When ordered W0.25Mo0.75Se2 in P-6m2, #187 is calculated with GFN1-xTB (tight binding), the average volume per atom is 19.7 Å³ per atom.
When SnZnO2 in Cm, #8 is calculated with PBE0@PBE, the calculated E_gap is 3.02 eV.
We ran r2SCAN meta-GGA on YSc2N3 in C2/m, #12 (C2/m site ordering, fraction of unlike pairs = 44%) (remark: doubtful: it includes the strain energy of another functional's geometry) and found that its energy measured from that of the C2/m ordering with an unlike-pair fraction of 50% is -7.540 meV atom⁻¹.
We ran DFT (PBE) on Ti2CoCu in P4/mmm (+1% biaxial strain in the (100) plane) and found that its cell parameter along the c axis is 6.353 Å, its crystallographic density D_x is 6.480 g/cm3, its nearest-neighbor distance averaged over all atoms is 2.609 Å, its shortest Ti–X distance (X in the first shell) is 2.586 Å, its longest Ti bond length in the first coordination shell is 3.329 Å and its ε_⊥ (normal to the (100) plane) is -1.389 %.
When Na4AuFeO5 in Cmcm, #63 is calculated with r2SCAN meta-GGA, the magnetic moment per atom is 0.00 μB/atom.
We ran DFT (PBEsol) on Mg3Zn5Te8 in Pm and found that its ΔH_f is -0.54 eV atom⁻¹.
We ran GFN1-xTB (tight binding) on rhombohedral tungsten disulfide (biaxially strained by +1% in the (10-10) plane) (remark: without LO-TO splitting) and found that its highest Γ-point phonon frequency is 442 cm-1. In experiments on unstrained WS2 (P63/mmc), the highest zone-centre phonon is 438.3 cm⁻¹ (powder, 300 K, infrared reflectance).
When HfSi2C3 in P6_3mc, #186 (lattice parameters set to TiSi2C3 values) is calculated with DFT (PBE) (remark: doubtful), the static relative permittivity is 15.3.
We ran DFT (PBE) on ordered Hf0.75Zr0.25O2 in I-42m, #121 (biaxially strained by +2% in the (001) plane) and found that its calculated E_gap is 4.04 eV.
We ran PET-MAD-S 1.6 (machine-learned potential) on LiNbO3 in P21/c (+1.5% uniaxial strain along [010]) and found that its average volume per atom is 12.0 Å³ per atom. Experiment gives unstrained LiNbO3 (R3c) a volume of 10.61 Å³/atom (293 K, diffraction).
When CsCl-type nickel monoaluminide (biaxially strained by +0.8% in the (110) plane) is calculated with DFT (PBEsol), the N(E) within ~0.2 eV of E_F is 0.414 states/eV per atom, the ⟨v_F⟩ is 7.354 10⁵ m/s, the ΔE vs. the undeformed cell is 1.490 meV atom⁻¹ and the average in-plane stress (σ_xx + σ_yy)/2 (tensile > 0) is 2.613 GPa.
We ran r2SCAN meta-GGA on Ni2OTe in P3m1, #156 (lattice parameters set to Mn2OTe values) and found that its magnetic moment per atom is 0.59 μB/atom.